Crystal  Symmetry  System  experimental value  Functional  Remark  Volume per atom [Å³/atom]
Cd₂Zr₃O₈ (cadmium zirconium oxide)  C2/m, #12  -1.6% [001] uniaxial strain  -  PBEsol  -  13.9
ordered Ba₀.₅Ca₀.₅AgAs  P3̄m1, #164  (112̄0) in-plane biaxial strain of +2%  -  r2SCAN+SOC  -  25.6
Co₂RuAl₃ intermetallic  P4/mmm, #123  -  -  PBEsol  -  12.0
SnPbBa₂Se₃S  Pm, #6  -1% [001] uniaxial strain  -  PBEsol  -  30.6
NaFeS2  C2/m  -  NaFeS2 (I222): volume 22.84 Å³/atom (diffraction)  HSE06  not the ground state; doubtful: it relaxed to a cell whose proportions differ from the given one's by over 8%  18.4
Lu2BiAsO8  C2  -  -  PBEsol  -  12.0
In₃AsSb₂  P6₃mc, #186  -  -  PET-OMat-S (machine-learned potential)  -  34.2
Ca₂PdNiZn intermetallic  Imm2, #44  -  -  HSE06  -  20.6
SrRhSn  P4/nmm  +3% uniaxial strain along [110]  -  r2SCAN+rVV10  -  25.7
SnGe₂SeTe₂  Cm, #8  -  -  PBEsol  -  26.3
BaSr₂AlO (barium strontium aluminum oxide)  P4/mmm, #123  -  -  revTPSS  -  29.1
CaC2-II  C2/c  -  CaC2 (P-1): volume 16.32 Å³/atom (diffraction)  PBEsol  -  15.5
MgScCu₂Ag₂ intermetallic  Imm2, #44  -  -  r2SCAN-L  -  16.9
PbHfO3  R3m  at 15 GPa  PbHfO3 (Pbam) at ambient pressure: volume 14.10 Å³/atom (100 K, diffraction)  PBEsol  -  13.0
In₃Sb₂ (indium antimonide)  P3̄m1, #164  -  -  SOGGA11  -  30.6
VS₂ (vanadium disulfide)  R3̄m, #166  (0001) in-plane biaxial strain of -0.8%  -  LDA  -  15.9
ordered Mg₀.₅Hg₀.₅Se  R3̄m, #166  -  -  LDA  -  25.6
PdSe₂ (palladium diselenide)  Pbca, #61  -2% [100] uniaxial strain  unstrained PdSe2 (Pbca): volume 21.20 Å³/atom (diffraction)  optPBE-vdW  -  21.0
RuRh2Ga3  P4/mmm  -  -  PBEsol  -  13.4
CoGa₂Se₄ (cobalt gallium selenide)  I4̄2m, #121  (001) in-plane biaxial strain of +1.5%  -  HSE06  -  24.6
NbHfSi₂O₇  C2, #5  -  -  AM05  -  11.7
SrLi₂PtPb intermetallic  I4mm, #107  -  -  r2SCAN+SOC  -  23.0
In3Ga2AlAs6  C222  -  -  r2SCAN+D3(BJ)-ATM  -  25.2
Zr2Se  P63/mmc  -  Zr2Se (Pnnm): volume 19.91 Å³/atom (diffraction)  PBEsol  -  21.1
SiC  Pnnm  at 3 GPa  SiC (51-layer polytype, R3m) at ambient pressure: volume 10.34 Å³/atom (diffraction)  LDA  -  10.5
WMoRuNi intermetallic  P1̄, #2  -  -  r²SCAN  -  13.8
LuInC3N6  R3  -  -  PBEsol  -  14.6
SnB₂TiS₆  R3̄, #148  (0001) in-plane biaxial strain of +0.5%  -  LDA  -  18.8
ZrAs2O6F2  P-3m1  -  -  PET-OMAD-S+D3(BJ) (machine-learned potential)  -  15.2
calcite-type gallium borate  -  -0.8% [0001] uniaxial strain  unstrained GaBO3 (R-3c): volume 8.53 Å³/atom (100 K, diffraction)  PBEsol  -  8.6
ZrSnPtSe₆ (zirconium tin platinum selenide)  Cm, #8  -  -  rVV10  -  25.0
ThCr2Si2-type Co₂SrSi₂  -  (001) in-plane biaxial strain of +1%  -  SOGGA  -  15.8